DFT (PBE) gives geversite (PtSb2) a ΔHf of -0.47 eV atom⁻¹. In experiments on it, the formation enthalpy is -161 kJ/mol, or -0.556 eV per atom (at 298 K, by direct synthesis calorimetry).
DFT (PBEsol) gives antimony on the tellurium site (Sb(Te)) in Hg1 S1 Te1 Zn1 in Pmm2 (1 in 8) a calculated energy separation between the highest filled and lowest empty states of 0.000 eV.
HSE06@PBE predicts that a (100)-oriented Bi1 Sb1 Se3 surface in Pnma (11.6 Å film) has a calculated electronic band gap of 1.41 eV.
r2SCAN meta-GGA predicts that O3 Ti1 Zn1 in Pna2_1 has a θD from elastic constants of 605.3 K.
PET-OMat-S (machine-learned potential) predicts that a neutral sulfur monovacancy (V(S)) (site 6 of 6) in Mo1 S3 Te1 W1 in P3m1 (48-atom cell, from the pure elements) (remark: doubtful: it includes the strain energy of another functional's geometry) has an E_form of 2.82 eV.
r2SCAN meta-GGA predicts that a (11-20)-oriented Al1 Ga1 P1 Sb1 surface in R3m (8.3 Å film) has an ionization potential of 5.26 eV.
SevenNet-0+D3(BJ) (machine-learned potential) predicts that bismuth on the magnesium site (Bi(Mg)) (site 1 of 2) in Mg2 N4 Si1 Sn1 in I-4 (1 in 8) has an energy of substitution of 3.77 eV.
DFT (PBE) gives a (100)-oriented ordered RuP0.5Sb0.5 surface in Pmn2_1 (7.9 Å film) a surface energy σ of 1.16 J m⁻².
DFT (PBE) gives a neutral magnesium monovacancy (V(Mg)) (site 1 of 2) in Ge1 Mg4 O8 Si1 in P3m1 (28-atom cell) a calculated maximum gap around the Fermi energy of 3.733 eV and a calculated energy separation between the highest filled and lowest empty states of 0.000 eV.
rev-vdW-DF2 predicts that a neutral yttrium self-interstitial (Y(i)) in Ge2 Te5 Y2 in P-3m1 (36-atom cell, from the pure elements) (remark: doubtful) has an E_form of -1.58 eV.
DFT (PBEsol) gives a sheet of BiSb3Se2Te4 an ionization potential of 5.04 eV.
HSE06@PBE predicts that ordered Ge0.25Si0.75 in Pmma has a calculated smallest direct gap of 1.216 eV.